Calculated properties

When monoclinic Cd2SSe (Cm) (44% unlike-species pairs, Cm ordering) is calculated with PET-OMAD-S (machine-learned potential), the mean atomic volume is 26.4 Å³ per atom. In experiments on MgNi2Sn (Fm-3m), the volume is 14.17 Å³/atom (diffraction). We ran r²SCAN on Heusler MgNi2Sn and found that its mean atomic volume is 14.3 Å³ per atom. When trigonal Al2NP (P3m1) is calculated with LDA, the mean atomic volume is 14.7 Å³ per atom. When cubic Ga3Te4 (Fd-3m) is calculated with GGA-PBE, the mean atomic volume is 29.6 Å³ per atom. We ran PET-MAD-S 1.6+D3(BJ) (machine-learned potential) on Janus SnSSe (P3m1) (+1.2% uniaxial strain along [11-20]) and found that its mean atomic volume is 24.5 Å³ per atom. When tetragonal CoNiSi2Ti (I-4m2) is calculated with GGA-PBEsol, the mean atomic volume is 12.5 Å³ per atom. In the lab, unstrained NiSi2 (Fm-3m) shows a volume of 13.17 Å³/atom (diffraction). When fluorite-type nickel disilicide (-2% [001] uniaxial strain) is calculated with PET-OMAD-S (machine-learned potential), the mean atomic volume is 13.0 Å³ per atom. Measurements on K2TeOF4 (Cmcm) at ambient pressure find a volume of 17.95 Å³/atom (diffraction). When K2TeOF4 (Cmcm) (at 10 GPa) is calculated with PET-OMAD-S (machine-learned potential), the mean atomic volume is 14.0 Å³ per atom. When tetragonal CuPt (P4/mmm) (at p = 9 GPa) is calculated with GGA-PBEsol, the mean atomic volume is 12.8 Å³ per atom. We ran GGA-PBEsol on hexagonal Co6Ge3HfSi3 (P-6m2) and found that its mean atomic volume is 12.3 Å³ per atom. We ran GGA-PBE on rhombohedral Ge2N4Sn (R3m) ((0001) plane strained biaxially by +2.4%) and found that its mean atomic volume is 11.9 Å³ per atom. When tetragonal AlO6Pb2Ta (P4/mmm) is calculated with GGA-PBEsol, the mean atomic volume is 12.2 Å³ per atom. When 1T-hafnium diselenide (P-3m1) ((0001) plane strained biaxially by -1.5%) is calculated with SevenNet-0+D3(BJ) (machine-learned potential), the mean atomic volume is 23.6 Å³ per atom. We ran GGA-PBE on rhombohedral AlCrO3 (R3c) and found that its mean atomic volume is 9.4 Å³ per atom. Experimentally, unstrained Si (Fd-3m) has a volume of 20.02 Å³/atom (300 K, diffraction). When R8 Si (R-3) (-2% biaxial strain in the (0001) plane) is calculated with spline MEAM (force field) (remark: doubtful: this method may have relaxed the cell to another structure than the given one), the mean atomic volume is 16.6 Å³ per atom. In the lab, HgSe (F-43m) shows a volume of 27.98 Å³/atom (diffraction). When wurtzite HgSe (P63mc) is calculated with MACE-MPA-0+D3(BJ) (machine-learned potential), the mean atomic volume is 29.7 Å³ per atom. We ran rev-vdW-DF2 on hexagonal AlB3N4 (P-6m2) and found that its mean atomic volume is 10.7 Å³ per atom. When TiTaW (Imma) (-2.4% uniaxial strain along [001]) is calculated with SevenNet-l3i5 (machine-learned potential), the mean atomic volume is 17.0 Å³ per atom. Measurements on GaAs (F-43m) find a volume of 22.59 Å³/atom (diffraction). When wurtzite GaAs (P63mc) is calculated with GGA-PBEsol, the mean atomic volume is 22.7 Å³ per atom. When cubic perovskite KNiF3 (Pm-3m) (-3% biaxial strain in the (001) plane) is calculated with r²SCAN, the mean atomic volume is 12.2 Å³ per atom. When tetragonal O7Sr3Zr2 (I4/mmm) is calculated with GGA-PBEsol, the mean atomic volume is 14.8 Å³ per atom. When trigonal Bi2Ga2GeTe7 (P3m1) is calculated with LDA, the mean atomic volume is 27.8 Å³ per atom. We ran PET-OMat-S (machine-learned potential) on orthorhombic HfSi6Ta2 (C222) and found that its mean atomic volume is 15.2 Å³ per atom. In experiments on unstrained SiSe2 (Ibam), the volume is 28.28 Å³/atom (diffraction). When orthorhombic SiSe2 (silicon diselenide) (Ibam) (-3.6% [001] uniaxial strain) is calculated with PBE+D3(BJ), the mean atomic volume is 26.1 Å³ per atom.